formula & symmetry & case & method & remark & result & expt. \\
\hline
W₄S₅Se₃ & P3m1, trigonal & neutral W interstitial, 36-atom cell, from the pure elements & vdW-DF-cx & doubtful: it includes the strain energy of another functional's geometry & ΔE_f 3.50 eV & - \\
rock-salt ZrC & Fm-3m & O substituting for C, 1 in 16 & GGA-PBE & - & density of electronic states g(E) within roughly 0.4 eV on either side of the Fermi level 0.188 states/eV per atom & - \\
AlInPAs & P3m1, trigonal & - & HSE06@PBE & - & computed direct gap E_g,dir 1.587 eV & - \\
1T-SnSe2 & P-3m1 & - & PET-MAD-S 1.6+D3(BJ) (machine-learned potential) & - & average volume per atom 26.1 A^3/atom & volume 25.74 Å³/atom (diffraction) \\
In₂Sc₃N₅ & C2/m, monoclinic & - & GGA-PBEsol & - & compression modulus 198 GPa & - \\
SiO₂ & P2₁, monoclinic & (100) surface plane, 13.1 Å film & HSE06@PBE & - & CBM depth below vacuum 4.15 eV & SiO2 (amorphous): electron affinity 0.9 eV (300 K, approximate) \\
Ga₄InAs₅ & R3m, rhombohedral & (112̄0) surface plane, 6.2 Å film & GGA-PBE & - & average nearest-neighbor distance ⟨d_NN⟩ 2.497 angstrom; slab thickness d between the centres of the outermost atoms 4.934 angstrom; shortest interatomic contact 2.461 angstrom & - \\
In2Ga2AlAs4P & Cm & - & SevenNet-l3i5 (machine-learned potential) & - & compression modulus 57 GPa & - \\
YSn3 & Pm-3m & - & PET-MAD-S 1.6 (machine-learned potential) & - & enthalpy of formation -0.40 eV per atom & formation enthalpy -209.2 kJ/mol, or -0.5421 eV/atom (calorimetry) \\
HfGeSi & F222, orthorhombic & - & PW91 & - & density of electronic states g(E) within roughly 0.4 eV on either side of the Fermi level 0.315 states/eV per atom & - \\
TiZr₃O₈ & I4̄2m, tetragonal & neutral H interstitial, 24-atom cell, from the pure elements & LAK & doubtful: it includes the strain energy of another functional's geometry & ΔE_f 2.40 eV & - \\
zinc blende CdS & F4̄3m, cubic & (110) surface plane, 12.4 Å film & r²SCAN & - & valence band maximum below the vacuum level 6.24 eV & CdS (phase not stated): ionisation energy 6.7 eV (single crystal, (110) face, 1x1 surface) \\
Sr₃BaS₆ & Imm2, orthorhombic & - & PET-OMat-S+D3(BJ) (machine-learned potential) & - & maximum zone-centre phonon frequency ω_max of the modelled cell 473.6 cm-1; mixing energy relative to Ba₂S₃ and Sr₂S₃ in the I41md structure 19.36 meV atom⁻¹ & - \\
SnCuO2 & P4mm & sheet, 2 layers & PBE+D3(BJ) & doubtful & work function φ 5.17 eV & - \\
ZrTiN2 & P4/mmm & (110) surface, 8.9 Å film & r²SCAN & doubtful: it includes the strain energy of another functional's geometry & specific surface energy 1.47 J m-2 & - \\
TlSe-type InTlSe₂ & - & - & r²SCAN & - & cell parameter a 8.177 angstrom; c-axis length 6.905 angstrom; ρ 6.864 g/cm^3; average nearest-neighbor distance ⟨d_NN⟩ 2.831 angstrom; average distance from In to its 4 nearest neighbors 2.624 angstrom & a = 8.075 Å, density 7.18 g/cm³ (tetragonal, single crystal, 293 K) \\
ReMoSe₄ & Cm, monoclinic & sheet, 1 layer & rev-vdW-DF2 & - & average nearest-neighbor distance ⟨d_NN⟩ 2.523 angstrom; thickness d from the bottommost to the topmost atom 3.619 angstrom; cell parameter a 3.220 angstrom; b lattice parameter 5.743 angstrom & - \\
Hf2S3Se & P3m1 & Nb substituting for Hf (next to 6 S), under -1.5% of biaxial strain in the (0001) plane, 1 in 8 & r2SCAN+rVV10 & doubtful: the moment doesn't fit the electron count, so bands are partly filled on this k-mesh & total spin moment per cell 0.500 μ_B; largest local magnetic moment (spin contribution) 0.329 μ_B & - \\
Al₄InP₃As₂ & R3m, rhombohedral & neutral As-on-P antisite (next to 4 Al), 40-atom cell, from the pure elements & GGA-PBEsol & doubtful: it includes the strain energy of another functional's geometry & ΔE_f 0.24 eV & - \\
Al₂NP & P3m1, trigonal & substitutional Ga impurity at the Al site (3-fold site), 1 in 18 & PET-MAD-S 1.6+D3(BJ) (machine-learned potential) & - & substitutional energy 1.21 eV & - \\
ZrHfSe₂Te₂ & P3m1, trigonal & substitutional La impurity at the Hf site, 1 in 4 & PBE+D3(BJ) & - & cell parameter a 3.887 angstrom; c-axis length 12.55 angstrom; mean dopant–neighbour distance over the 6 closest atoms 2.993 angstrom; ΔV_atom/V_atom 3.563 % & - \\
GaSc₂N₃ & Immm, orthorhombic & (010) surface plane, 4.5 Å film & GGA-PBEsol & - & computed bandgap energy 1.27 eV & - \\
Mo₃S₄SeTe & Cm, monoclinic & - & GGA-PBEsol & - & harmonic average of the effective mass of holes over crystal directions 0.924 m₀ & - \\
MgCuZn & Imma & - & GGA-PBEsol & - & density of electronic states g(E) within roughly 0.4 eV on either side of the Fermi level 0.254 states/eV per atom & - \\